PET-OMAD-S (machine-learned potential) predicts that Ba4Ta2O9 (space group P63/m) (+2.4% biaxial strain in the (0001) plane) has an energy relative to the unstrained cell of 9.167 meV/atom and a mean in-plane stress, positive in tension of 3.432 GPa. PET-OMat-S (machine-learned potential) gives BaScGa8 (space group C2/m) a volume of 21 Å³ per atom. HSE06 gives AgAlSeS (space group I2_12_12_1, orthorhombic) ((001)-plane biaxial strain: -2%) a computed band gap of 2.7 eV. r²SCAN+rVV10 predicts that Ge2Sc2SeTe4 (space group Cm, monoclinic) (remark: doubtful) has a mean electron effective mass of 0.72 electron masses. PBEsol gives Ge3Si3N8 (space group P-6, hexagonal) ((0001)-plane biaxial strain: -2%) an energy relative to the unstrained cell of 13.37 meV/atom and a mean in-plane stress, positive in tension of -9.184 GPa. PBE gives Y2O2Te (yttrium oxytelluride) (space group I4/mmm, tetragonal) ((001)-plane biaxial strain: +2%) a computed smallest direct gap of 2.157 eV. GFN1-xTB (tight binding) gives InGa4AlN6 (space group P3m1, trigonal) (under uniaxial strain of -1% in the [0001] direction) an energy relative to the unstrained cell of 0.684 meV/atom and a uniaxial stress, positive in tension of -1.647 GPa. LDA gives Al4BiAs2Sb (space group R3m) a formation energy of -0.2 eV per atom. PBEsol predicts that GaAl2As3 (space group P3m1) has a bulk modulus of 72 GPa. PBE gives InGaO3 (space group Cm) (-1% uniaxial strain along [010]) a mean electron effective mass of 0.18 electron masses. PBE predicts that GeTiO4 (space group Cmmm, orthorhombic) (lattice fixed to that of GeSiO4) (remark: without LO-TO splitting) has a highest zone-center phonon frequency of 960 cm⁻¹. Experiment gives RhBi2 (phase not stated) a band gap of 0 eV (a metal, no gap). PBEsol gives RhBi2 (space group P21/c) a computed band gap of 0.0 eV. As measured, Si0.5Ge0.5 (alloy, amorphous) has an optical gap of 1.45 eV (film, hydrogenated a-Si,Ge:H, about 50 at.% Ge, glow discharge, Tauc plot). PBE0 predicts that SiGe (space group Amm2, orthorhombic) has a computed band gap of 1.7 eV. WC gives Ba2HfO4 (space group I4/mmm) a volume of 16 Å³ per atom. LDA predicts that BiI (bismuth monoiodide) (space group Pm-3m, cubic) (remark: doubtful) has a density of states within about 0.2 eV of the Fermi level of 0.744 states/eV per atom. Measurements on CdZn3O4 (alloy, P63mc) find a band gap of 2.46 eV (film, near-band-edge luminescence). PBE0@PBE gives CdZn3O4 (space group Cm) (+1.2% biaxial strain in the (001) plane) a computed smallest direct gap of 2.667 eV. rev-vdW-DF2 gives ZrSSe (space group P3m1) (on the lattice of SnSSe) a shear modulus (Hill average) of 22.74 GPa, a Young's modulus (Hill average) of 54.51 GPa, an elastic constant C11 of 104.3 GPa, an elastic constant C12 of 17.53 GPa and an elastic constant C13 of 7.83 GPa. HSE06 predicts that RbCuH2O2 (space group C2, monoclinic) has a computed smallest direct gap of 4.452 eV. In experiments on Sb2Te3 (R-3m), the highest zone-centre phonon is 165 cm⁻¹ (rhombohedral, Raman spectroscopy). PBE+D3 gives Sb2Te3 (antimony telluride) (space group R-3m, rhombohedral) (remark: without LO-TO splitting) a highest zone-center phonon frequency of 168 cm⁻¹. r2SCAN gives ZrCr3N4 (space group Cmmm, orthorhombic) (6 GPa) a net magnetic moment of 1.1 μB per atom. PBEsol gives CuAlSn2O6 (space group Pmm2, orthorhombic) (remark: doubtful) a density of states within about 0.2 eV of the Fermi level of 0.143 states/eV per atom and a spin polarisation near the Fermi level of -52.36 %. In the lab, unstrained CoAl (Pm-3m) shows a band gap of 0 eV (metallic, no gap). PBE predicts that CoAl (cobalt aluminide) (space group P-3m1, trigonal) (lattice fixed to that of CoFe) has a computed band gap of 0.0 eV. PBEsol predicts that Ba2Ge3 (space group Imm2, orthorhombic) has a formation energy of -0.5 eV per atom. GW (G₀W₀@PBE) predicts that HfSSe (space group P3m1) (-1% uniaxial strain along [11-20]) has a computed smallest direct gap of 2.264 eV. PBE+D3(BJ) predicts that W3S5Se (space group Cm) (+3% biaxial strain in the (001) plane) (remark: without LO-TO splitting) has a highest zone-center phonon frequency of 411 cm⁻¹. PBE predicts that Sc2O2Se (space group I4/mmm) has a volume of 15 Å³ per atom. PET-OMat-S (machine-learned potential) gives AlGaAs2 (space group Ima2) an energy relative to the P-4m2 order of -0.297 meV/atom. PBE predicts that Cr2PCl (space group P-4m2, tetragonal) has a formation energy of 0.0 eV per atom. r2SCAN gives NaCl-type sodium hydride ((001)-plane biaxial strain: +2%) an energy relative to the unstrained cell of 1.111 meV/atom and a mean in-plane stress, positive in tension of 1.021 GPa. MACE-MPA-0+D3(BJ) (machine-learned potential) predicts that InGa4P3As2 (space group R3m, rhombohedral) has a bulk modulus of 76 GPa. PBEsol gives ScCo6InN2 (space group P4/mmm, tetragonal) ((001)-plane biaxial strain: -1%) a lattice constant a of 3.747 Å, a lattice constant c of 7.642 Å, a density of 8.381 g/cm³, a mean distance to the nearest neighbour of 2.036 Å, a shortest distance from Co to its first shell of neighbours of 1.873 Å and a longest distance from Co to its first shell of neighbours of 1.927 Å. r2SCAN predicts that a freestanding sheet of SnSSe (remark: doubtful) has an electron affinity of 5.3 eV.